Computed values

At the EAM (force field) level, TiW₂ [I4/mmm] shows a mean atomic volume of 16 Å3/atom.
In experiments on unstrained WS2 (P63/mmc), the volume is 17.68 Å³/atom (diffraction). At the PBE+D3(BJ) level, WS2 [P63/mmc] (+2% biaxial strain in the (0001) plane) shows a mean atomic volume of 18 Å3/atom.
Experiment gives NiSi (Pnma) at ambient pressure a volume of 12.10 Å³/atom (diffraction). According to PET-OMAD-S (machine-learned potential), MnP-type NiSi (at 4 GPa) has a mean atomic volume of 12 Å3/atom.
According to PBEsol, HfNiSi₄ [P2/c] (at 12 GPa) has a mean atomic volume of 13 Å3/atom.
According to r2SCAN, ordered In₀.₅Ga₀.₅P₀.₇₅Sb₀.₂₅ [Amm2] (uniaxial strain ∥ [100]: -0.8%) has a mean atomic volume of 25 Å3/atom.
At the PET-OMat-S (machine-learned potential) level, Pb5S2Se3 [R-3m] (+0.5% uniaxial strain along [11-20]) shows a mean atomic volume of 29 Å3/atom.
At the PBE level, NbTaCSi [R3m] shows a mean atomic volume of 14 Å3/atom.
In the lab, BAs (F-43m) shows a volume of 13.63 Å³/atom (diffraction). At the TPSS level, c-BAs shows a mean atomic volume of 14 Å3/atom.
Experimentally, FeBr2 (P-3m1) has a volume of 25.63 Å³/atom (293 K, diffraction). According to vdW-DF, CdI2-type FeBr₂ has a mean atomic volume of 27 Å3/atom.
When unstrained PdSb (P63/mmc) is measured, the volume is 20.10 Å³/atom (diffraction). According to MACE-MPA-0 (machine-learned potential), sudburyite (PdSb) (biaxial ε_∥ = +4.5%, (101̄0) plane) has a mean atomic volume of 22 Å3/atom.
According to PET-OMAD-S (machine-learned potential), In₂O [Pn3̄m] has a mean atomic volume of 21 Å3/atom.
According to GFN1-xTB (tight binding), AlB₅As₆ [Pm] has a mean atomic volume of 14 Å3/atom.
According to PBEsol, In4Al2P3Sb3 [Cm] (+3% biaxial strain in the (001) plane) has a mean atomic volume of 29 Å3/atom.
According to SevenNet-0 (machine-learned potential), EuMnCoAs₂ [I4̄m2] (uniaxial strain ∥ [110]: +1.2%) has a mean atomic volume of 18 Å3/atom.
According to PET-OMat-S (machine-learned potential), Nb₂RuCo₃ [P6₃/mmc] has a mean atomic volume of 13 Å3/atom.
In the lab, unstrained SiO2 (Cc) shows a volume of 14.74 Å³/atom (diffraction). At the non-SCC DFTB (tight binding) level, SiO₂ [Cc] (uniaxial strain ∥ [010]: -2.4%) shows a mean atomic volume of 14 Å3/atom.